orthorhombic MnFe3Co3 in Fmm2 by GGA-PBEsol => magnetic moment 1.98 μ_B/atom
BiAs5S2Te7 in Cm by DFT-LDA (remark: doubtful: the gap is so narrow that the bands may be inverted) => electron effective mass 0.12 m₀
CoAl6Ge2 in P-62m, P-62m order with 50% unlike pairs by GGA-PBEsol => D(E) averaged from about 0.4 eV below to about 0.4 eV above EF 0.269 states/eV per atom
monoclinic Rb2GeCl4 in C2/m, constrained to the Rb2SnCl4 lattice by RS-DDH => calculated direct gap Eg,dir 5.009 eV
ThCr2Si2-type SmCo2P2, under uniaxial strain of -0.8% in the [001] direction by BEEF-vdW => magnetic moment 1.43 μ_B/atom
orthorhombic TaNbO4 in Pmn21, under an applied pressure of 10 GPa by GGA-PBEsol => D(E) averaged from about 0.4 eV below to about 0.4 eV above EF 0.407 states/eV per atom
tetragonal MnFe2In in P4/mmm by PBEsol+DMFT => largest screened d-shell local moment in the paramagnetic phase 3.016 μ_B, maximum short-time (τ = 0) d-shell moment 3.297 μ_B
orthorhombic Ag9Au in Pmmm by GFN1-xTB (tight binding) (remark: without LO-TO splitting) => highest Γ-point phonon frequency 158 cm-1
hexagonal TiSe2 in P63mc, -1.6% (0001) biaxial strain by HSE06+D3(BJ) => calculated band gap 0.00 eV; vs lab value: unstrained TiSe2 (P-3m1): band gap = 0.07 eV
GeSnC in Ima2 by GGA-PBEsol => volume per atom 17.7 A^3/atom
rhombohedral Pd4CoCu3O8 in R-3m by HSE => calculated band gap 0.00 eV
tetragonal SnSb3 in I4/mmm by revTPSS => volume per atom 28.5 A^3/atom